{"formula": "tetragonal hafnium titanate (HfTiO4)", "sg": "#119", "xc": "PBEsol", "remark": "without LO-TO splitting", "highest phonon wavenumber at q = 0 (without LO–TO splitting) [cm⁻¹]": 690}
{"formula": "germanium(II) selenide (GeSe)", "case": "atomically thin sheet", "xc": "PBE", "remark": "without LO-TO splitting", "highest phonon wavenumber at q = 0 (without LO–TO splitting) [cm⁻¹]": 231}
{"formula": "potassium zinc trifluoride fluoroperovskite", "case": "ε_[001] = -2.4%, uniaxial", "xc": "PBE", "remark": "without LO-TO splitting", "highest phonon wavenumber at q = 0 (without LO–TO splitting) [cm⁻¹]": 437, "expt.": "KZnF3 (Pm-3m): highest zone-centre phonon = 408 cm⁻¹ (at room temperature, by infrared reflectivity, on a single crystal)"}
{"formula": "diamond cubic elemental tin", "xc": "LAK", "remark": "without LO-TO splitting", "highest phonon wavenumber at q = 0 (without LO–TO splitting) [cm⁻¹]": 180, "expt.": "Sn (alpha (diamond cubic), Fd-3m): highest zone-centre phonon = 196.7 cm⁻¹ (film, 300 K, Raman mapping)"}
{"formula": "Cu3Au-type Ni3Pt", "xc": "PBEsol", "remark": "without LO-TO splitting", "highest phonon wavenumber at q = 0 (without LO–TO splitting) [cm⁻¹]": 264}
{"formula": "tetragonal RuIrSi4", "sg": "#123", "xc": "PBEsol", "remark": "without LO-TO splitting", "highest phonon wavenumber at q = 0 (without LO–TO splitting) [cm⁻¹]": 325}
{"formula": "IrRhPt6", "sg": "P-6m2", "xc": "PET-OMAD-S (machine-learned potential)", "remark": "without LO-TO splitting", "highest phonon wavenumber at q = 0 (without LO–TO splitting) [cm⁻¹]": 201}
{"formula": "hexagonal CrTi6C4Zr", "sg": "#187", "xc": "PET-OMat-S (machine-learned potential)", "remark": "without LO-TO splitting", "highest phonon wavenumber at q = 0 (without LO–TO splitting) [cm⁻¹]": 658}
{"formula": "hexagonal zinc monoselenide (ZnSe)", "sg": "#186", "case": "in the ZnS lattice", "xc": "PBE", "remark": "without LO-TO splitting", "highest phonon wavenumber at q = 0 (without LO–TO splitting) [cm⁻¹]": 263, "expt.": "unstrained ZnSe (zinc blende, F-43m): highest zone-centre phonon = 205 cm⁻¹ (powder, 300 K, Raman scattering)"}
{"formula": "tetragonal SnSi2Ge3", "sg": "#119", "case": "under biaxial strain of +3% in the (001) plane, other dimensions fixed", "xc": "GFN1-xTB (tight binding)", "remark": "without LO-TO splitting", "highest phonon wavenumber at q = 0 (without LO–TO splitting) [cm⁻¹]": 295}
{"formula": "α-moly disilicide", "sg": "#139", "case": "biaxial ε_∥ = -1.5%, (110) plane", "xc": "MACE-MPA-0 (machine-learned potential)", "remark": "without LO-TO splitting", "highest phonon wavenumber at q = 0 (without LO–TO splitting) [cm⁻¹]": 403, "expt.": "unstrained MoSi2 (I4/mmm): highest zone-centre phonon = 440 cm⁻¹ (Raman scattering)"}
{"formula": "hexagonal WMoN2", "sg": "#194", "case": "biaxial ε_∥ = +0.75%, (0001) plane", "xc": "PBE", "remark": "without LO-TO splitting", "highest phonon wavenumber at q = 0 (without LO–TO splitting) [cm⁻¹]": 549}
{"formula": "ZrPtS4", "sg": "P2/m", "case": "+1.6% biaxial strain in the (100) plane", "xc": "PBE+D3(BJ)", "remark": "without LO-TO splitting", "highest phonon wavenumber at q = 0 (without LO–TO splitting) [cm⁻¹]": 335}
{"formula": "tetragonal AgIn", "sg": "#123", "case": "biaxial ε_∥ = -1%, (100) plane", "xc": "PET-OMat-S (machine-learned potential)", "remark": "without LO-TO splitting", "highest phonon wavenumber at q = 0 (without LO–TO splitting) [cm⁻¹]": 117}
{"formula": "tetragonal Hf3BC2", "sg": "#139", "xc": "PBE", "remark": "without LO-TO splitting", "highest phonon wavenumber at q = 0 (without LO–TO splitting) [cm⁻¹]": 598}
{"formula": "tetragonal ZrRuCoSi2", "sg": "#119", "xc": "PET-OMat-S (machine-learned potential)", "remark": "without LO-TO splitting", "highest phonon wavenumber at q = 0 (without LO–TO splitting) [cm⁻¹]": 490}
{"formula": "zinc-blende SiGe", "xc": "SevenNet-0 (machine-learned potential)", "remark": "without LO-TO splitting", "highest phonon wavenumber at q = 0 (without LO–TO splitting) [cm⁻¹]": 331, "expt.": "Si0.5Ge0.5 (diamond-type random alloy, Fd-3m): highest zone-centre phonon = 490 cm⁻¹ (film, 300 K, Raman scattering)"}
{"formula": "tetragonal gallium(III) antimonide (GaSb)", "sg": "#123", "case": "in the AlSb lattice", "xc": "MACE-MPA-0 (machine-learned potential)", "remark": "without LO-TO splitting", "highest phonon wavenumber at q = 0 (without LO–TO splitting) [cm⁻¹]": 107, "expt.": "GaSb (F-43m): highest zone-centre phonon = 226 cm⁻¹ (by Raman scattering, on a bulk sample)"}
{"formula": "orthorhombic Fe3Co7", "sg": "#38", "xc": "EAM (force field)", "remark": "without LO-TO splitting", "highest phonon wavenumber at q = 0 (without LO–TO splitting) [cm⁻¹]": 310}
{"formula": "TaNb2CP2", "sg": "Cm", "xc": "SevenNet-l3i5 (machine-learned potential)", "remark": "without LO-TO splitting", "highest phonon wavenumber at q = 0 (without LO–TO splitting) [cm⁻¹]": 511}
{"formula": "tetragonal Ti2CN", "sg": "#123", "case": "2 GPa", "xc": "SevenNet-0 (machine-learned potential)", "remark": "without LO-TO splitting", "highest phonon wavenumber at q = 0 (without LO–TO splitting) [cm⁻¹]": 546}
{"formula": "CsCl-type iron monoaluminide", "case": "ε_[001] = -1%, uniaxial", "xc": "EAM (force field)", "remark": "without LO-TO splitting", "highest phonon wavenumber at q = 0 (without LO–TO splitting) [cm⁻¹]": 270}
{"formula": "stannite-type Cu2HgGeS4", "xc": "SevenNet-0+D3(BJ) (machine-learned potential)", "remark": "without LO-TO splitting", "highest phonon wavenumber at q = 0 (without LO–TO splitting) [cm⁻¹]": 355}
{"formula": "orthorhombic Fe3NiB4", "sg": "#44", "xc": "SevenNet-l3i5 (machine-learned potential)", "remark": "without LO-TO splitting", "highest phonon wavenumber at q = 0 (without LO–TO splitting) [cm⁻¹]": 762}